GaSc2Y3N6 (P3m1)
functional: DFT (LDA)
calculated widest gap near the Fermi level: 0.205 eV
calculated gap between filled and empty levels: 0.205 eV

silver indium selenide(100) (P4/nmm), 3.9 Å thick film
functional: PBEsol+D3(BJ)
calculated band gap: 0.00 eV
experimental value: bulk AgInSe2 (chalcopyrite, I-42d): band gap 1.24 eV (300 K)

alpha-cadmium sulfate(100), 13.1 Å thick film
functional: HSE06@PBE
calculated band gap: 4.63 eV

LiNa2Te3 (Cmcm)
functional: DFT-PBEsol
calculated band gap: 0.00 eV

ordered Ga1.5Al0.5O3 (Cm)
functional: DFT-PBEsol
calculated widest gap near the Fermi level: 2.646 eV
calculated gap between filled and empty levels: 2.646 eV
experimental value: Ga1.5Al0.5O3 (alloy, monoclinic beta, C2/m): band gap 5.15 eV (film, XPS energy loss onset)

TaGe2 (P6222), (0001) surface, 9.0 Å film
functional: DFT-PBE
remark: doubtful: it includes the strain energy of another functional's geometry
surface energy: 1.73 J/m2

thortveitite-type manganese pyrovanadate
functional: DFT-r2SCAN
remark: not the ground state
volume: 12.4 Å³/atom
experimental value: volume 12.85 Å³/atom (diffraction)

MnFe2Co2 (Immm), (001) surface, 6.1 Å film
functional: r2SCAN+rVV10
density of states within about 0.2 eV of the Fermi level: 0.974 states/eV per atom
spin polarisation near the Fermi level: -55.70 %
largest spin moment on one atom: 3.047 μB

CdI2-type iridium ditelluride
functional: PBE+D3(BJ)
lattice constant a: 3.939 Å
lattice constant c: 5.291 Å
density: 10.45 g/cm³
mean distance to the nearest neighbour: 2.657 Å
mean spacing of the layers: 5.291 Å
experimental value: a = 3.928, c = 5.405 Å (powder), density 10.3 g/cm³ (X-ray density)

NbV3S4Se4, sheet
functional: RPBE
calculated band gap: 0.00 eV

ordered PbS0.5Se0.5(100) (P4/nmm), 8.6 Å thick film
functional: DFT-PBEsol
ionization energy: 4.56 eV

Ag2Se (Cmcm), (010) surface, 11.6 Å film
functional: DFT-PBE
ionization energy: 5.13 eV

MoTiSi4(110) (F222), 6.1 Å thick film
functional: DFT-PBE
surface energy: 2.31 J/m2

Sn2CaMg2S5(100) (I4/mmm), 8.0 Å thick film
functional: DFT-PBE
electron affinity: 3.24 eV

Ge6Si6SeN15 (R3)
functional: DFT-PBEsol
lattice constant a: 9.551 Å
lattice constant c: 11.73 Å

Ag3Pt (Pm-3m), (111) surface, 9.3 Å film
functional: DFT (LDA)
calculated band gap: 0.00 eV

aluminum nitride (F-43m)
functional: PBE0@PBE
calculated smallest direct gap: 5.951 eV
experimental value: AlN (F-43m): smallest direct gap 5.93 eV (film, spectroscopic ellipsometry)

SnGeO4 (Cmmm), neutral Ge vacancy, 24-atom cell
functional: DFT-PBEsol
net spin moment of the cell: 3.998 μB
largest spin moment on one atom: 0.485 μB

Sr2ZrNbO6 (Fm-3m)
functional: vdW-DF
density of states within about 0.4 eV of the Fermi level: 0.210 states/eV per atom

CoVSi(100) (Pnma), 11.8 Å thick film
functional: DFT-PBEsol
mean distance to the nearest neighbour: 2.308 Å
distance between the film's outermost nuclei: 11.56 Å
shortest distance between two atoms: 2.212 Å

disilicon carbide (Imm2), neutral vacancy on the silicon sublattice (next to 4 Si), 30-atom simulation cell
functional: DFT-PBE
density of states within about 0.4 eV of the Fermi level: 0.099 states/eV per atom

NbTa2K3O9 (P4/mmm), neutral vacancy on the oxygen sublattice (site 2 of 4), 30-atom simulation cell
functional: DFT-PBEsol
mean outward shift of the defect site's first shell of neighbours: 0.161 Å
largest shift of a host atom: 0.166 Å

Ge3SiC (Cm)
functional: DFT (LDA)
mean distance from Si to its 4 nearest neighbours: 2.248 Å
mean distance from C to its 4 nearest neighbours: 2.025 Å

Ta3CN2 (Amm2), (010) surface, 4.6 Å film
functional: rev-vdW-DF2
work function: 4.60 eV